Computed values

vdW-DF2 predicts that Cu4In3AlO8 [P-3m1] has a computed largest Eg near the Fermi energy of 0.653 eV and a computed ε(lowest unoccupied) − ε(highest occupied) of 0.653 eV. HSE06 predicts that substitutional iron on the zinc site (Fe_Zn) in CdZn2O3 [I-4m2] (1 in 10) (remark: doubtful: the moment doesn't fit the electron count, so bands are partly filled on this k-mesh) has a computed largest Eg near the Fermi energy of 1.429 eV, a computed ε(lowest unoccupied) − ε(highest occupied) of 0.000 eV, a total magnetization of the cell of 4.5 Bohr magnetons and a largest local spin magnetic moment μ_spin of 3.947 Bohr magnetons. vdW-DF2 predicts that substitutional bromine on the chlorine site (Br_Cl) in SrH4O2Cl2 [C2/c] (1 in 8) has a computed largest Eg near the Fermi energy of 4.912 eV and a computed ε(lowest unoccupied) − ε(highest occupied) of 4.912 eV. HSE06 gives HgZn5Se3Te3 [P3m1] a computed largest Eg near the Fermi energy of 1.157 eV and a computed ε(lowest unoccupied) − ε(highest occupied) of 1.157 eV. LDA gives Sn substituting for Al (site 6 of 7) in Al7P5As2 [Cm] (1 in 21) a computed largest Eg near the Fermi energy of 1.391 eV and a computed ε(lowest unoccupied) − ε(highest occupied) of 0.000 eV. HSE06 predicts that In6AlAs5Sb2 [P1] has a computed largest Eg near the Fermi energy of 0.397 eV and a computed ε(lowest unoccupied) − ε(highest occupied) of 0.397 eV. r²SCAN+SOC gives substitutional bromine on the oxygen site (Br_O) in α-PbO2-type tin dioxide (1 in 16) a computed largest Eg near the Fermi energy of 1.016 eV and a computed ε(lowest unoccupied) − ε(highest occupied) of 0.000 eV. Experiment gives SnO2 (Pbcn) a band gap of 3.74 eV (film, optical transmission). DD-RSH-CAM gives substitutional lead on the germanium site (Pb_Ge) (4-fold site) in ordered Sn0.5GeSi1.5N4 [R3m] (1 in 4) a computed largest Eg near the Fermi energy of 3.342 eV and a computed ε(lowest unoccupied) − ε(highest occupied) of 3.342 eV. r²SCAN predicts that ordered Si0.5Ge0.5 [R3m] has a computed largest Eg near the Fermi energy of 0.655 eV and a computed ε(lowest unoccupied) − ε(highest occupied) of 0.655 eV. In experiments on Si0.5Ge0.5 (alloy, amorphous), the optical gap is 1.45 eV (film, hydrogenated a-Si,Ge:H, about 50 at.% Ge, glow discharge, Tauc plot). HSE06 predicts that a neutral lead monovacancy (V_Pb) (site 3 of 4) in Pb7SSe4Te2 [C2/m] (42-atom cell) has a computed largest Eg near the Fermi energy of 0.915 eV and a computed ε(lowest unoccupied) − ε(highest occupied) of 0.000 eV. r²SCAN predicts that substitutional indium on the tin site (In_Sn) in Sr4SnO6 [R-3c] (1 in 4) has a computed largest Eg near the Fermi energy of 3.671 eV and a computed ε(lowest unoccupied) − ε(highest occupied) of 0.000 eV. HSE06 gives substitutional sulfur on the oxygen site (S_O) (next to 2 Hf, 1 Mg and 1 Zn) in MgZnHfO4 [Imma] (1 in 16) a computed largest Eg near the Fermi energy of 4.007 eV and a computed ε(lowest unoccupied) − ε(highest occupied) of 4.007 eV. DD-r²SCANH gives a neutral fluorine monovacancy (V_F) (site 2 of 6) in K2AsHF6 [P1] (30-atom cell) a computed largest Eg near the Fermi energy of 6.396 eV, a computed ε(lowest unoccupied) − ε(highest occupied) of 6.396 eV, a total magnetization of the cell of 1 Bohr magnetons and a largest local spin magnetic moment μ_spin of 0.450 Bohr magnetons. SOGGA11-X predicts that a neutral Al vacancy in KAlSiO4 [I-4] (28-atom cell) has a computed largest Eg near the Fermi energy of 3.817 eV, a computed ε(lowest unoccupied) − ε(highest occupied) of 1.883 eV, a total magnetization of the cell of 3 Bohr magnetons and a largest local spin magnetic moment μ_spin of 0.562 Bohr magnetons. PBEsol+U predicts that substitutional niobium on the silicon site (Nb_Si) (site 2 of 2) in alpha-strontium metasilicate (1 in 6) has a computed largest Eg near the Fermi energy of 3.455 eV and a computed ε(lowest unoccupied) − ε(highest occupied) of 0.769 eV. r²SCAN+SOC predicts that ilmenite-type zinc metastannate [R-3] has a computed largest Eg near the Fermi energy of 2.207 eV and a computed ε(lowest unoccupied) − ε(highest occupied) of 2.207 eV. Measurements on it find an optical gap of 3.7 eV (at an unstated temperature, by optical absorption). HISS predicts that AlVO4 (aluminum vanadate) [F-43m] has a computed largest Eg near the Fermi energy of 5.905 eV and a computed ε(lowest unoccupied) − ε(highest occupied) of 5.905 eV. r²SCAN+D3(BJ)-ATM gives a neutral gold monovacancy (V_Au) in Cs2AuAs [Cmcm] (32-atom cell) (remark: doubtful: the moment doesn't fit the electron count, so bands are partly filled on this k-mesh) a computed largest Eg near the Fermi energy of 1.004 eV and a computed ε(lowest unoccupied) − ε(highest occupied) of 0.000 eV. HSEsol predicts that substitutional sulfur on the fluorine site (S_F) (2-fold site) in Rb2CrF5 [P4/mmm] (1 in 20) has a computed largest Eg near the Fermi energy of 2.457 eV, a computed ε(lowest unoccupied) − ε(highest occupied) of 1.823 eV, a total magnetization of the cell of 1 Bohr magnetons and a largest local spin magnetic moment μ_spin of 2.525 Bohr magnetons. PBEsol gives substitutional hafnium on the scandium site (Hf_Sc) in ordered Sc0.25Ga0.5Al0.25N [Pm] (1 in 4) a computed largest Eg near the Fermi energy of 2.572 eV and a computed ε(lowest unoccupied) − ε(highest occupied) of 0.000 eV. HSE06 predicts that substitutional zinc on the aluminum site (Zn_Al) (site 2 of 2) in ordered Ga0.25Al0.75N [P-4m2] (1 in 24) has a computed largest Eg near the Fermi energy of 3.815 eV, a computed ε(lowest unoccupied) − ε(highest occupied) of 0.199 eV, a total magnetization of the cell of 1 Bohr magnetons and a largest local spin magnetic moment μ_spin of 0.163 Bohr magnetons. Measurements on Ga0.25Al0.75N (alloy, P63mc) find a band gap of 5.2 eV (film, doped, 295 K, photoluminescence). r²SCAN gives substitutional silicon on the phosphorus site (Si_P) (site 4 of 4) in Ga6AlP7 [Imm2] (1 in 14) a computed largest Eg near the Fermi energy of 1.356 eV and a computed ε(lowest unoccupied) − ε(highest occupied) of 0.000 eV. SCAN0 predicts that substitutional tellurium on the gallium site (Te_Ga) in chalcopyrite silver gallium selenide [I-42d] (25% Te) has a computed largest Eg near the Fermi energy of 1.648 eV, a computed ε(lowest unoccupied) − ε(highest occupied) of 1.648 eV, a total magnetization of the cell of 1 Bohr magnetons and a largest local spin magnetic moment μ_spin of 0.409 Bohr magnetons. Experimentally, undoped AgGaSe2 (I-42d) has a band gap of 1.83 eV. r²SCAN gives substitutional sulfur on the fluorine site (S_F) (site 3 of 3) in α-uranium oxytetrafluoride (1 in 24) a computed largest Eg near the Fermi energy of 1.079 eV and a computed ε(lowest unoccupied) − ε(highest occupied) of 1.079 eV. HSE06 predicts that Sn2Si5CGe6 [P1] has a computed largest Eg near the Fermi energy of 0.910 eV and a computed ε(lowest unoccupied) − ε(highest occupied) of 0.910 eV. MS0 predicts that substitutional chlorine on the sulfur site (Cl_S) (site 2 of 5) in ordered PbS0.625Se0.375 [Pm] (1 in 10) has a computed largest Eg near the Fermi energy of 0.431 eV and a computed ε(lowest unoccupied) − ε(highest occupied) of 0.000 eV. HSE06 predicts that a neutral fluorine monovacancy (V_F) in Rb2TeO2F4 [I4/m] (36-atom cell) has a computed largest Eg near the Fermi energy of 2.499 eV, a computed ε(lowest unoccupied) − ε(highest occupied) of 2.499 eV, a total magnetization of the cell of 1 Bohr magnetons and a largest local spin magnetic moment μ_spin of 0.306 Bohr magnetons. HSE06 predicts that Ag2Zn2TeO6 [C2/m] has a computed largest Eg near the Fermi energy of 2.132 eV and a computed ε(lowest unoccupied) − ε(highest occupied) of 2.132 eV. HSE06 gives substitutional ruthenium on the lead site (Ru_Pb) in rock-salt lead selenide (1 in 16) (remark: doubtful) a computed largest Eg near the Fermi energy of 0.413 eV. Measurements on undoped PbSe (cubic, Fm-3m) find a band gap of 0.27 eV (300 K). LDA predicts that substitutional scandium on the magnesium site (Sc_Mg) in MgNbOsGa [F-43m] (1 in 8) has a computed largest Eg near the Fermi energy of 0.294 eV and a computed ε(lowest unoccupied) − ε(highest occupied) of 0.000 eV. BEEF-vdW gives α-TeVO4 (remark: doubtful) a computed largest Eg near the Fermi energy of 1.284 eV. r²SCAN+D3(BJ)-ATM predicts that In substituting for Ge in RbGeFBr2 [P21/m] (1 in 6) has a computed largest Eg near the Fermi energy of 1.724 eV and a computed ε(lowest unoccupied) − ε(highest occupied) of 1.137 eV.